Computed values

* Ag1 Bi1 Pt1 Rh1 (F-43m, No. 216): MACE-MPA-0 (machine-learned potential) C11 119.6 GPa, C12 126.8 GPa, C44 42.42 GPa
* Mn1 O4 Sn1 (Cmmm, No. 65): MACE-MPA-0 (machine-learned potential) VRH shear modulus G 84.68 GPa, VRH Young's modulus 216.8 GPa
* HfGeO4 (P-4m2), at 4 GPa: GGA-PBE volumetric strain -2.662 %
* ZrSiC2 (P3m1), +1% biaxial strain in the (0001) plane: GGA-PBE volume per atom 14 Å^3/atom
* fct iron platinum: MACE-MPA-0 (machine-learned potential) C44 103.6 GPa
* Fe3 Ga2 Mo3 (R-3m, No. 166): GGA-PBEsol N(E) within ~0.2 eV of E_F 0.730 states/eV per atom, spin polarization around the Fermi energy 19.72 %, maximum local spin moment 1.978 Bohr magnetons
* BaSr2Sn3O9 (P4/mmm), +0.8% uniaxial strain along [110]: rigid-ion Morse (force field) strain energy per atom 0.623 meV atom⁻¹, σ (uniaxial, tension positive) 1.823 GPa
* Ga4 S3 Se1 (P3m1, No. 156), (0001)-plane biaxial strain: +1.5%, cell clamped out of plane: PET-OMat-S+D3(BJ) (machine-learned potential) lowest optical-branch frequency at the BZ center (negative for an imaginary mode) 20.31 1/cm
* La5 Sn3 (P63/mcm, No. 193): GGA-PBEsol heat of formation -0.7 eV atom⁻¹
* RuMo3Si8 (Cmmm), +2% uniaxial strain along [010], other dimensions held: GGA-PBEsol mean NN distance 2.490 Å, smallest first-neighbour distance of silicon 2.455 Å, first-shell Si bond distance (max.) 2.616 Å
* MgZn2Se3 (P3m1): MACE-MPA-0 (machine-learned potential) bulk modulus 53 GPa
* B2 In1 N2 P1 (P3m1, No. 156): r²SCAN volume per atom 11 Å^3/atom
* Au1 Cl2 Li1 (P3m1, No. 156): GGA-PBE theoretical electronic band gap 1.3 eV
* Mo1 W7 (C2/m, No. 12), (001) biaxial strain, ε = +1.2%: PET-OMAD-S (machine-learned potential) strain energy per atom 6.182 meV atom⁻¹, direction-averaged in-plane stress σ_ip (positive for tension) 5.251 GPa
* C1 Hf2 N2 Nb1 (I4mm, No. 107): SCAN N(E) within ~0.2 eV of E_F 0.283 states/eV per atom
* In2O (Pn-3m): GGA-PBE N(E) within ~0.2 eV of E_F 0.494 states/eV per atom
* calcium hydride bromide (CaHBr) (P63/mmc, No. 194): GGA-PBEsol theoretical direct gap E_g,dir 3.333 eV
* L12 TaRh3: WC volume per atom 14 Å^3/atom [experiment: volume 14.38 Å³/atom (diffraction)]
* Ba1 Na2 Si4 (Ima2, No. 46): r²SCAN+D4 heat of formation -0.2 eV atom⁻¹
* Ge1 Si3 Ti2 Zr2 (Pm, No. 6), [100], [001] shear strain component = +1.5%: GGA-PBEsol mean NN distance 2.547 Å, smallest first-neighbour distance of titanium 2.561 Å, first-shell Ti bond distance (max.) 2.836 Å
* pyrophanite (MnTiO3) (R-3): PBEsol+U maximum local spin moment 4.580 Bohr magnetons [experiment: ordered moment 4.6 μB (for Mn, neutron diffraction)]
* Co1 Fe2 Pd1 (P4/mmm, No. 123): EAM (force field) VRH shear modulus G 49.86 GPa, VRH Young's modulus 135.3 GPa, C11 186.3 GPa, C12 142.6 GPa, C13 142.1 GPa, C33 190.5 GPa
* PtNi3Si4 (Pm), -2.4% biaxial strain in the (001) plane: GGA-PBE N(E) within ~0.4 eV of E_F 0.303 states/eV per atom
* Cd2 Se1 Te1 (R-3m, No. 166): MACE-MPA-0 (machine-learned potential) heat of formation -0.4 eV atom⁻¹
* orthorhombic BTO, (001) biaxial strain, ε = -2.4%: GW (G0W0@PBE) theoretical direct gap E_g,dir 3.738 eV [experiment: unstrained BaTiO3 (tetragonal, P4mm): smallest direct gap 3.13 eV (single crystal, 298 K, from k^2 extrapolation, optical absorption edge)]
* lanthanum yttrium oxide (LaYO3) (P-3m1, No. 164), (0001) biaxial strain, ε = +3.6%: r²SCAN ε_s 33 [experiment: LaYO3 (Pnma): static permittivity 29 (film, La2O3 and Y2O3 combined 1:1)]
* cubic zinc sulphide, (001) biaxial strain, ε = -0.5%: CHGNet 0.3.0 (machine-learned potential) lowest optical-branch frequency at the BZ center (negative for an imaginary mode) 234.3 1/cm
* Cd1 Te2 Zn1 (P-4m2, No. 115): GLLB-SC theoretical electronic band gap 1.3 eV
* lead hafnate (PbHfO3) (Amm2, No. 38), (100) biaxial strain, ε = +2.4%: GLLB-SC hole eff. mass (directional harmonic avg.) 0.698 mₑ
* Se1 Te1 W1 (P-6m2, No. 187): rev-vdW-DF2 heat of formation -0.3 eV atom⁻¹
* Cd1 Mg1 S1 Se1 (P3m1, No. 156), (10-10) biaxial strain, ε = -0.8%: r²SCAN ε_s 8
* Al1 As1 Cr2 (P21, No. 4), (100) biaxial strain, ε = +1.5%: rSCAN magnetic moment per atom 0.9 μB/atom